Calculated properties

Q: What does PBEsol + SOC give for V4AuGaC2 [P-6m2]?
A: The a-axis plasma energy is 3.8 eV and the ω_p (E ∥ c) is 2.1 eV.

Q: What does r2SCAN+rVV10 give for CuOHF [P2₁/c, #14]?
A: The specific heat capacity at constant volume c_V (T = 298 K) is 0.651 J g⁻¹ K⁻¹.

Task: estimate the r2SCAN result for BaPd2S4 [P21/m].
Answer: mean on-site interatomic force constant (IFC) for Ba 50 N/m, mean on-site interatomic force constant (IFC) for Pd 195 N/m and mean on-site interatomic force constant (IFC) for S 155 N/m

Q: What does r2SCAN give for half-Heusler SnNiTi (T/K = 300)?
A: The lattice thermal conductivity κ_L is 18 W m⁻¹ K⁻¹, the κ_lat without phonon-isotope scattering is 19 W m⁻¹ K⁻¹, the lattice thermal conductivity of a polycrystal with 100 nm grains is 8.9 W m⁻¹ K⁻¹, the phonon thermal diffusivity is 7.9 mm²/s, the C_V per unit volume is 2.23 MJ/(m³ K) and the specific-heat-weighted anharmonic phonon linewidth in percent of frequency is 0.57.
In experiments on SnNiTi (F-43m), the thermal conductivity is 9.3 W/(m K) (half-Heusler, 298 K).

Q: What does r2SCAN give for Mn₂SrAs₂ [I4/mmm, #139]?
A: The specific heat capacity at constant volume c_V (T = 298 K) is 0.342 J g⁻¹ K⁻¹.

Q: What does HSE06 + SOC give for conduction-band electrons in AlSiTe [R3̄m, #166]?
A: The thermoelectric power (TEP) at room temperature with doping of 1e+18 per cubic centimetre is -588 μV K⁻¹, the thermoelectric power (TEP) at room temperature with doping of 1e+19 per cubic centimetre is -390 μV K⁻¹, the thermoelectric power (TEP) at room temperature with doping of 1e+20 per cubic centimetre is -196 μV K⁻¹ and the thermoelectric power (TEP) at room temperature with doping of 1e+21 per cubic centimetre is -67 μV K⁻¹.

Task: estimate the r2SCAN result for Mo₂N [Pmmn, #59].
Answer: ρ_a(300 K) 14 μΩ-cm, ρ (I ∥ b) at room temperature 36 μΩ-cm and ρ_c(300 K) 53 μΩ-cm

Task: estimate the r2SCAN+rVV10 result for HgYCsSe₃ [Cmcm, #63] (T/K = 300).
Answer: lattice contribution to the thermal conductivity parallel to a 1.5 W m⁻¹ K⁻¹, b-axis lattice thermal conductivity 0.50 W m⁻¹ K⁻¹ and κ_L along c 1.2 W m⁻¹ K⁻¹

Q: What does r2SCAN + SOC give for grumiplucite (HgBi₂S₄) (remark: The undoped crystal's own electrons and holes change the coefficient by 10 μV/K or more up to 10¹⁸ per cm³ at 900 K, and the second set's often at heavier doping and lower temperature too. Those values hang on the gap, and on giving electrons and holes the same relaxation time. r2SCAN usually makes a gap too narrow. HSE06 gives these bands a gap of 1.35 eV)?
A: The conductivity-to-relaxation-time ratio (undoped, most conductive direction, 600 K) is 0.00029 ×10¹⁸ per Ω m s, the conductivity-to-relaxation-time ratio (undoped, most conductive direction, 900 K) is 0.016 ×10¹⁸ per Ω m s, the σ/τ (no doping, second principal direction, T = 600 K) is 0.00022 ×10¹⁸ per Ω m s, the σ/τ (no doping, second principal direction, T = 900 K) is 0.011 ×10¹⁸ per Ω m s, the σ_3/τ (undoped, 600 K) is 0.00016 ×10¹⁸ per Ω m s and the σ_3/τ (undoped, 900 K) is 0.0076 ×10¹⁸ per Ω m s.

Q: What does r2SCAN+rVV10 and r2SCAN give for Sb₂O₅C [Cm, #8]?
A: The frequency ω of the strongest infrared-active mode is 1341 cm-1, the infrared intensity I_IR of the strongest IR-active phonon is 2610 km/mol, the combined IR intensity of all vibrational modes is 9077 km/mol and the largest ω_LO among the polar modes is 1571 cm-1.

Task: estimate the r2SCAN + SOC result for p-type carriers in Sc₃YO₆ [P2₁/m, #11].
Answer: thermoelectric power (TEP) at 600 K with doping of 1e+18 per cubic centimetre 646 μV K⁻¹, thermoelectric power (TEP) at 600 K with doping of 1e+19 per cubic centimetre 448 μV K⁻¹, thermoelectric power (TEP) at 600 K with doping of 1e+20 per cubic centimetre 252 μV K⁻¹ and thermoelectric power (TEP) at 600 K with doping of 1e+21 per cubic centimetre 73 μV K⁻¹

Task: estimate the r2SCAN result for Zr₃La₄O₁₂ [P1̄, #2] (T/K = 600).
Answer: phonon frequency below which 50% of the heat is carried 56 cm-1 and phonon frequency below which 90% of the heat is carried 169 cm-1

Q: What does HSE06 + SOC give for electrons in CaLa4Cu6S10 [P-1]?
A: The (S²σ/τ)_max at room temperature is 12 ×10¹⁰ W/(m K² s), the (S²σ/τ)_max at T = 600 K is 20 ×10¹⁰ W/(m K² s) and the (S²σ/τ)_max at T = 900 K is 24 ×10¹⁰ W/(m K² s).

Task: estimate the r2SCAN result for Pd₃Zr₃Sb₄ [I4̄3d, #220] (T/K = 600).
Answer: lattice thermal conductivity κ_L 1.1 W m⁻¹ K⁻¹, κ_lat without phonon-isotope scattering 1.1 W m⁻¹ K⁻¹, lattice thermal conductivity of a polycrystal with 100 nm grains 0.92 W m⁻¹ K⁻¹, phonon thermal diffusivity 0.56 mm²/s, C_V per unit volume 1.96 MJ/(m³ K) and specific-heat-weighted anharmonic phonon linewidth in percent of frequency 2.5

Task: estimate the r2SCAN result for Sn₂Co₃CuS₈ [Imm2, #44] (T/K = 300).
Answer: median mean free path (MFP) of heat-conducting phonons 120 nm, median speed of heat-carrying phonons 3.0 km s⁻¹ and median lifetime of the phonons responsible for heat conduction 36 ps

Task: estimate the r2SCAN + SOC result for Au₇P₁₀I [P3̄1m, #162] (remark: The undoped crystal's own electrons and holes change the coefficient by 10 μV/K or more up to 10¹⁸ per cm³ at 600 K and up to 10¹⁹ at 900 K, and the second set's often at heavier doping and lower temperature too. Those values, of which some even have their sign reversed, hang on the gap, and on giving electrons and holes the same relaxation time. r2SCAN usually makes a gap too narrow. HSE06 gives these bands a gap of 0.83 eV).
Answer: S_undoped(300 K) -194 μV K⁻¹, S_undoped(600 K) -159 μV K⁻¹ and S_undoped(900 K) -164 μV K⁻¹

Q: What does r2SCAN+U give for NbFeNi₂O₆ [R3, #146]?
A: The mean phonon frequency ⟨ω⟩ for Ni atoms is 220 cm-1, the mean phonon frequency ⟨ω⟩ for Fe atoms is 244 cm-1, the mean phonon frequency ⟨ω⟩ for Nb atoms is 239 cm-1 and the mean phonon frequency ⟨ω⟩ for O atoms is 441 cm-1.

Task: estimate the HSE06 + SOC result for p-type carriers in 4H-ZnSe [P6₃mc, #186].
Answer: thermoelectric power (TEP) at 600 K with doping of 1e+18 per cubic centimetre 590 μV K⁻¹, thermoelectric power (TEP) at 600 K with doping of 1e+19 per cubic centimetre 393 μV K⁻¹, thermoelectric power (TEP) at 600 K with doping of 1e+20 per cubic centimetre 202 μV K⁻¹ and thermoelectric power (TEP) at 600 K with doping of 1e+21 per cubic centimetre 64 μV K⁻¹

Task: estimate the r2SCAN+U result for MnSiO₃ [Pbcn, #60] (T/K = 300).
Answer: frequency at 50% cumulative lattice thermal conductivity for 100 nm grains 131 cm-1 and frequency at 90% cumulative lattice thermal conductivity for 100 nm grains 500 cm-1

Task: estimate the r2SCAN result for metavariscite AlPO₄·2H₂O.
Answer: root-mean-square displacement of Al along one axis at 298 K 0.071 angstrom, root-mean-square displacement of H along one axis at 298 K 0.166 angstrom, root-mean-square displacement of P along one axis at 298 K 0.064 angstrom and root-mean-square displacement of O along one axis at 298 K 0.101 angstrom

Task: estimate the HSE06 + SOC result for conduction-band electrons in C₆H₄CdN₄S₂ [P2₁/m, #11].
Answer: (S²σ/τ)_max at room temperature 8.9 ×10¹⁰ W/(m K² s), (S²σ/τ)_max at T = 600 K 10 ×10¹⁰ W/(m K² s) and (S²σ/τ)_max at T = 900 K 9.2 ×10¹⁰ W/(m K² s)

Q: What does r2SCAN + SOC give for p-type carriers in HgGeSe [Pmn2₁, #31] (remark: The undoped crystal's own electrons and holes change the coefficient by 10 μV/K or more up to 10¹⁹ per cm³ at 600 K and up to 10²⁰ at 900 K, and the second set's often at heavier doping and lower temperature too. Those values, of which some even have their sign reversed, hang on the gap, and on giving electrons and holes the same relaxation time. r2SCAN usually makes a gap too narrow. HSE06 gives these bands a gap of 0.45 eV)?
A: The thermoelectric power (TEP) at 900 K with doping of 1e+18 per cubic centimetre is -91 μV K⁻¹, the thermoelectric power (TEP) at 900 K with doping of 1e+19 per cubic centimetre is 48 μV K⁻¹, the thermoelectric power (TEP) at 900 K with doping of 1e+20 per cubic centimetre is 273 μV K⁻¹ and the thermoelectric power (TEP) at 900 K with doping of 1e+21 per cubic centimetre is 123 μV K⁻¹.

Q: What does r2SCAN+rVV10 give for KInBr3 [P-3]?
A: The root-mean-square displacement of K along one axis at 298 K is 0.206 angstrom, the root-mean-square displacement of In along one axis at 298 K is 0.156 angstrom and the root-mean-square displacement of Br along one axis at 298 K is 0.177 angstrom.

Q: What does HSE06 + SOC give for p-type carriers in YGeF₇ [P2₁, #4] (remark: The holes are so heavy that they may hop rather than move in bands, which the calculation assumes)?
A: The thermoelectric power (TEP) at room temperature with doping of 1e+18 per cubic centimetre is 769 μV K⁻¹, the thermoelectric power (TEP) at room temperature with doping of 1e+19 per cubic centimetre is 571 μV K⁻¹, the thermoelectric power (TEP) at room temperature with doping of 1e+20 per cubic centimetre is 372 μV K⁻¹ and the thermoelectric power (TEP) at room temperature with doping of 1e+21 per cubic centimetre is 168 μV K⁻¹.

Task: estimate the r2SCAN+rVV10 result for BaSbBr [P21/m] (at 300 K) (remark: metallic, and in good metals electrons carry most of the heat; the lattice part leaves out scattering by electrons, so may be too high).
Answer: lattice thermal conductivity κ_L 2.8 W m⁻¹ K⁻¹, κ_lat without phonon-isotope scattering 2.8 W m⁻¹ K⁻¹, lattice thermal conductivity of a polycrystal with 100 nm grains 2.2 W m⁻¹ K⁻¹, phonon thermal diffusivity 2.3 mm²/s, C_V per unit volume 1.20 MJ/(m³ K) and specific-heat-weighted anharmonic phonon linewidth in percent of frequency 1.2

Task: estimate the r2SCAN+rVV10 result for Sr₂BaNa₃Sb₃ [Amm2, #38] (T/K = 300).
Answer: lattice contribution to the thermal conductivity parallel to a 2.7 W m⁻¹ K⁻¹, b-axis lattice thermal conductivity 2.0 W m⁻¹ K⁻¹ and κ_L along c 2.0 W m⁻¹ K⁻¹

Q: What does HSE06 + SOC give for Zn₂Si₂AsP₃ [C2, #5]?
A: The undoped electrical conductivity over relaxation time at 900 K is 6.3e-05 ×10¹⁸ per Ω m s.

Q: What does r2SCAN give for Ga₅Sc₃O₁₂ [Ia3̄d, #230]?
A: The mean phonon frequency ⟨ω⟩ for Sc atoms is 227 cm-1, the mean phonon frequency ⟨ω⟩ for Ga atoms is 255 cm-1 and the mean phonon frequency ⟨ω⟩ for O atoms is 463 cm-1.

Q: What does r2SCAN+rVV10 give for AlGaSe₃ [Cc, #9]?
A: The volume is 24.6 Å^3/atom.

Q: What does r2SCAN + SOC give for conduction-band electrons in Cu₂SrBaS₂F₂ [P4mm, #99]?
A: The (S²σ/τ)_max at room temperature is 7.0 ×10¹⁰ W/(m K² s), the (S²σ/τ)_max at T = 600 K is 17 ×10¹⁰ W/(m K² s) and the (S²σ/τ)_max at T = 900 K is 27 ×10¹⁰ W/(m K² s).

Q: What does r2SCAN give for Ba2MgUO6 [Fm-3m] (remark: has imaginary modes; without LO-TO splitting)?
A: The highest Γ-point phonon frequency is 751 cm-1.
In experiments on Ba2MgUO6 (Fm-3m), the highest zone-centre phonon is 753 cm⁻¹ (powder, Raman).

Q: What does r2SCAN give for BaPd2In3 [Cmcm]?
A: The room-temperature resistivity is 42.0 μΩ-cm.